Simulation summary

rev-vdW-DF2 gives MoReS8W2 (space group P-6m2, No. 187) (remark: doubtful: it includes the strain energy of another functional's geometry) a ΔHf of -0.83 eV/atom. PET-OMAD-S (machine-learned potential) gives BiLi2O6V (space group R3, No. 146) ((0001)-plane biaxial strain: -1%) an energy difference ΔE with respect to the unstrained lattice of 1.782 meV atom⁻¹ and a ⟨σ∥⟩ (tension positive) of -2.590 GPa. GFN1-xTB (tight binding) predicts that alpha-N4Si3 (uniaxially strained by +1% along [1-100]) has a calculated smallest direct gap of 5.135 eV. Experiment gives unstrained N4Si3 (P31c) an optical gap of 5.6 eV (powder, diffuse reflectance edge). DFT (PBEsol) predicts that MoNbN2 (space group P-6m2) (+1.12% shear strain between [0001] and [11-20]) has an average nearest-neighbor distance of 2.152 Å, a shortest N nearest-neighbour distance of 2.141 Å and a first-shell N bond distance (max.) of 2.193 Å. DFT (PBE) gives Ta3VO10 (space group Pm) (on the lattice of Ta3NbO10) an average nearest-neighbor distance of 1.907 Å and an avg. NN distance at the V site (5 neighbors) of 1.907 Å. r2SCAN meta-GGA predicts that CsCl-type TaW has an average DOS within approximately ±0.2 eV of the Fermi level of 0.727 states/eV per atom and an avg. Fermi velocity vF of 6.791 10⁵ m/s. DFT (PBE) gives ZnSiSb2 (space group R3m) an average DOS within approximately ±0.2 eV of the Fermi level of 0.224 states/eV per atom and an avg. Fermi velocity vF of 4.516 10⁵ m/s. r2SCAN meta-GGA gives Mo5W2 (space group C2/m, No. 12) an average volume per atom of 15.8 Å³/atom. PW91 predicts that zeta-Mn2N (space group Pbcn, No. 60) has a total magnetic moment per atom of 1.27 μB per atom. DFT (PBE) predicts that HfO6Si2 (space group C222, No. 21) ((100)-plane biaxial strain: -0.8%) has a unit-cell edge length a of 5.281 Å, a unit cell dimension b of 9.864 Å, a cell parameter along the c axis of 5.999 Å, a mass density of 3.515 g/cm3, an average nearest-neighbor distance of 1.671 Å and a shortest Hf nearest-neighbour distance of 1.950 Å. PBE+U predicts that Ba3MnNb2O9 (space group P-3m1, No. 164) has a ΔHf of -3.16 eV/atom. HSE06@PBE gives Ba2O8TeW (space group I-4, No. 82) a calculated bandgap energy of 5.00 eV. DFT (PBEsol) predicts that Sr2ZrTiO6 (space group P4mm) (at 2 GPa) has an electron effective mass m* of 0.62 m0. DFT (PBEsol) predicts that AuLi2Ti (space group P4/mmm, No. 123) (lattice parameters set to TiAuCu2 values) has an average nearest-neighbor distance of 2.555 Å and an avg. NN distance at the Li site (14 neighbors) of 2.822 Å. PBE+D3(BJ) gives alpha-OSn ((001)-plane biaxial strain: +0.8%) a unit-cell edge length a of 3.868 Å, a cell parameter along the c axis of 4.723 Å, a mass density of 6.331 g/cm3, an average nearest-neighbor distance of 2.251 Å, a shortest Sn nearest-neighbour distance of 2.251 Å and a first-shell Sn bond distance (max.) of 2.251 Å. In the lab, unstrained OSn (litharge type (B10), P4/nmm) shows a = 3.796 Å. In the lab, unstrained OSn (tetragonal, PbO (red) type, P4/nmm) shows a density of 6.4 g/cm³ (X-ray). DFT (PBEsol) gives C2SiSn (space group R3m, No. 160) a C13 of 65.44 GPa, a C33 of 401.7 GPa and a C44 of 99.54 GPa. r2SCAN meta-GGA predicts that MoO6PbSn (space group P312, No. 149) has a ΔHf of -1.85 eV/atom. DFT (PBE) predicts that C3PbSi2 (space group Imm2, No. 44) (uniaxially strained by +1.6% along [010]) has an energy difference ΔE with respect to the unstrained lattice of 3.242 meV atom⁻¹ and a uniaxial stress (tension positive) of 5.162 GPa. PET-OMAD-S (machine-learned potential) predicts that Sn2GeSi (space group P-4m2) (+1% uniaxial strain along [110], other dimensions held) has an energy difference ΔE with respect to the unstrained lattice of 0.674 meV atom⁻¹ and a uniaxial stress (tension positive) of 0.788 GPa. RPBE gives HfNbTi2Si4 (space group Pmmm) (at 7.5 GPa) an average DOS within approximately ±0.2 eV of the Fermi level of 0.539 states/eV per atom. revPBE gives Ge2TiV (space group Pmm2, No. 25) (+0.75% [001]/[010] shear strain) an average DOS within approximately ±0.2 eV of the Fermi level of 0.665 states/eV per atom and an avg. Fermi velocity vF of 3.937 10⁵ m/s. DFT (PBEsol) gives BaBiCl8La (space group C2, No. 5) (uniaxially strained by +1% along [010]) a first-shell La bond distance (max.) of 2.902 Å and a mean strain normal to the load axis of -0.282 %. DFT (PBEsol) gives FeSb2 (space group Pnnm) (-2.25% biaxial strain in the (010) plane, other dimensions held) an energy difference ΔE with respect to the unstrained lattice of 19.50 meV atom⁻¹ and a ⟨σ∥⟩ (tension positive) of -7.609 GPa. DFT (PBEsol) predicts that HSeY (space group P-6m2, No. 187) has a calculated bandgap energy of 1.36 eV. DFT (PBEsol) predicts that ilmenite-type MgO3Sn (space group R-3, No. 148) (at 2.5 GPa) has an electron effective mass m* of 0.29 m0. r2SCAN meta-GGA predicts that La2Y2Lu2O9 (space group P3m1) (+1.2% uniaxial strain along [0001]) has a unit-cell edge length a of 3.715 Å, a cell parameter along the c axis of 17.93 Å, a mass density of 7.360 g/cm3, an average nearest-neighbor distance of 2.302 Å, a shortest La nearest-neighbour distance of 2.271 Å and a first-shell La bond distance (max.) of 2.710 Å. DFT-LDA predicts that Br2Pb (space group Cmce, No. 64) ((001)-plane biaxial strain: -0.5%) has an energy difference ΔE with respect to the unstrained lattice of 0.172 meV atom⁻¹ and a ⟨σ∥⟩ (tension positive) of -0.170 GPa. DFT (PBE) predicts that AgAl3Co2 (space group Cm, No. 8) (at 4.5 GPa) has a unit-cell edge length a of 9.112 Å, a unit cell dimension b of 2.801 Å, a cell parameter along the c axis of 6.492 Å, a mass density of 6.435 g/cm3, an average nearest-neighbor distance of 2.443 Å and a shortest Ag nearest-neighbour distance of 2.502 Å. DFT (PBE) predicts that PbSc2Zn (space group P4/mmm, No. 123) has an average DOS within approximately ±0.2 eV of the Fermi level of 0.644 states/eV per atom and an avg. Fermi velocity vF of 3.121 10⁵ m/s. PET-OMAD-S (machine-learned potential) predicts that hexagonal La2O3 (space group P-3m1) (+1.5% biaxial strain in the (0001) plane) (remark: doubtful: it relaxed to a cell whose proportions differ from the given one's by over 8%) has an average volume per atom of 16.1 Å³/atom. As measured, unstrained La2O3 (Ia-3) has a volume of 18.62 Å³/atom (diffraction). PET-MAD-S 1.6 (machine-learned potential) predicts that N4TiZr3 (space group P4/mmm, No. 123) has an average volume per atom of 11.6 Å³/atom. revPBE gives BaMnSe2 (space group R-3m, No. 166) (at 6 GPa) a largest on-site spin moment of 4.305 Bohr magnetons.